Within r²SCAN, InCaI$_{3}$ (Cmcm) is found to have a volume of 40.2 Å³ per atom.
Within r²SCAN, ThHf4N6 (Cmcm) is found to have a bulk modulus of 238 GPa.
Al$_{27}$TlCu$_{8}$As$_{18}$Se$_{18}$ (P$\bar{4}$m2) was studied in r2SCAN, harmonic, where its lowest optical phonon at Γ (negative if imaginary) by r2SCAN equals 5 cm⁻¹, its highest phonon at Γ without the LO shift by r2SCAN equals 399 cm⁻¹, its lowest phonon among the waves that double the cell (negative if imaginary) by r2SCAN equals 11 cm⁻¹, its most imaginary phonon (negative, or 0 if there is none) by r2SCAN equals -10 cm⁻¹ and its top of the phonon spectrum by r2SCAN equals 401 cm⁻¹.
BaNb8O14 (Pbam) was studied in r²SCAN, where its energy of formation equals -2.78 eV per atom.
Within r²SCAN, AlTa$_{18}$Ge$_{11}$ (C2) is found to have a bulk modulus of 205 GPa.
Al$_{4}$Pt$_{5}$Pd$_{4}$ (I4/m) was studied in r²SCAN, where its density equals 13.22 g/cm³, its energy above competing phases equals 31 meV/atom, its cohesive energy equals 5.36 eV/atom and its states at Fermi level equals 0.35 per eV per atom.
BaGeTeO$_{6}$ (P312) was studied in r²SCAN, where its electronic permittivity by r2SCAN equals 3.24.
Within the Bethe-Salpeter equation (on r2SCAN's bands), GaGeO$_{3}$ (P$\bar{3}$1m) is found to have a binding energy of the lowest singlet exciton by the Bethe-Salpeter equation of 0.260 eV, a height of the first bright exciton above the lowest singlet of 0.000 meV, a separation of the lowest singlet from the first that isn't dark of 0.000 meV, a total oscillator strength of the first bright exciton of 0.92 per nm³, a best-polarised oscillator strength of the first bright exciton of 2.8 per nm³ and a height of the lowest singlet exciton above the lowest triplet of 96.5 meV.
Within r²SCAN, Pt$_{2}$MnTi (P4/mmm) is found to have a volume of 14.8 Å³ per atom.
W$_{18}$Se$_{35}$S (P3m1) was studied in HSE06, where its calculated band gap equals 1.51 eV.
Within r²SCAN, ScGaB$_{2}$O$_{6}$ (R$\bar{3}$) is found to have an energy of formation of -2.81 eV per atom.
ZnCu$_{3}$Mg$_{2}$ (P6$_{3}$/mmc) was studied in r²SCAN, where its calculated band gap equals 0.00 eV.
Within r²SCAN, Rb3U4O12 (Im-3m) (remark: the magnetic order is undecided) is found to have a largest atomic moment of 0.71 μB, a magnetisation of 0.00 T, a size of the spin polarisation at Fermi level of 0.00 % and a lead of parallel spins over the best other order of -9 meV per magnetic atom.
Sm$_{2}$C$_{3}$N$_{6}$ (C2/m) was studied in derived from HSE06, and from the study of self-trapping (r2SCAN+rVV10, with the carrier's self-interaction removed), with any spin-orbit correction (remark: 4f levels left out), where its calculated band gap, with any spin-orbit shift, less the depth of the self-trapped hole's level equals 2.65 eV.
Within r2SCAN+rVV10, ZrY$_{3}$N$_{4}$ (Cmmm) is found to have a bulk modulus of 197 GPa.
the (100) SnSe$_{2}$ surface (P2$_{1}$/c) was studied in r2SCAN+rVV10, where its ionization potential equals 6.15 eV.
Within r²SCAN, Mn3Al9Ge (P63/mmc) is found to have a density of 4.18 g/cm³, an energy above competing phases of 33 meV/atom, a cohesive energy of 3.70 eV/atom and a states at Fermi level of 0.50 per eV per atom.
Within r2SCAN+rVV10, K2TeS3 (P21/c) is found to have a volume of 30.8 Å³ per atom. Experiment gives it a volume of 31.75 Å³/atom (293 K, diffraction).
the (11$\bar{2}$0) Al$_{2}$MoTi$_{3}$ surface (P$\bar{3}$m1) was studied in r²SCAN, where its work function equals 4.56 eV.
Within r²SCAN, the (100) InFe$_{7}$N$_{2}$ surface (Fm$\bar{3}$m) is found to have a surface energy of 1.45 J/m².
the (110) GaBe$_{2}$CuTe$_{4}$ surface (I$\bar{4}$2m) was studied in r²SCAN, where its surface energy equals 0.39 J/m².
Within r²SCAN, the (100) CuPd$_{6}$Sb surface (Fm$\bar{3}$m) is found to have a surface energy of 1.45 J/m².
the (101) monoclinic Mo$_{4}$O$_{11}$ surface was studied in r²SCAN, where its surface energy equals 0.81 J/m².
Within BEEF-vdW, PtPb2 (I4/mcm) (compare: mixture) (remark: relaxed again to a volume 9% larger than its try's) is found to have a formation energy in BEEF-vdW of -0.135 eV per atom, a spread of the formation energy over BEEF-vdW's ensemble of 0.054 eV per atom, a spread of the energy above the mixture of its competing phases of 28 meV per atom and a share of the ensemble in which it lies below the mixture of its competing phases of 30 %.
Within r2SCAN+rVV10, ScY$_{2}$N$_{3}$ (P$\bar{3}$m1) is found to have a net moment of 0.00 μB per atom.
In$_{3}$Rh$_{2}$Sc$_{3}$ (P$\bar{6}$2m) was studied in r2SCAN+rVV10, where its volume equals 19.5 Å³ per atom.
Within r²SCAN, CdAu$_{2}$Zr (Fm$\bar{3}$m) is found to have a density of 13.04 g/cm³, an energy above competing phases of -24 meV/atom, a cohesive energy of 3.89 eV/atom and a states at Fermi level of 0.39 per eV per atom.
Within r²SCAN, Ni2In-type CaF$_{2}$ is found to have an energy of formation of -4.05 eV per atom. As measured, CaF2 (fluorite, Fm-3m) has a formation enthalpy of -1219.6 kJ/mol (298 K).
the (211) L12 Pd$_{3}$Co surface was studied in r²SCAN, where its work function equals 4.71 eV.
Rh$_{4}$ScSi$_{2}$ (P4$_{2}$/mnm) was studied in r²SCAN, where its net moment equals 0.00 μB per atom.
Sn$_{2}$Ni$_{4}$Sr (I4/mcm) was studied in r²SCAN, where its energy of formation equals -0.29 eV per atom.
Within r²SCAN, VUCsO$_{6}$ (P2$_{1}$/c) is found to have a density of 5.42 g/cm³, an energy above competing phases of -66 meV/atom and a cohesive energy of 6.04 eV/atom. When it is measured, the density is 5.51 g/cm³ (margaritasite).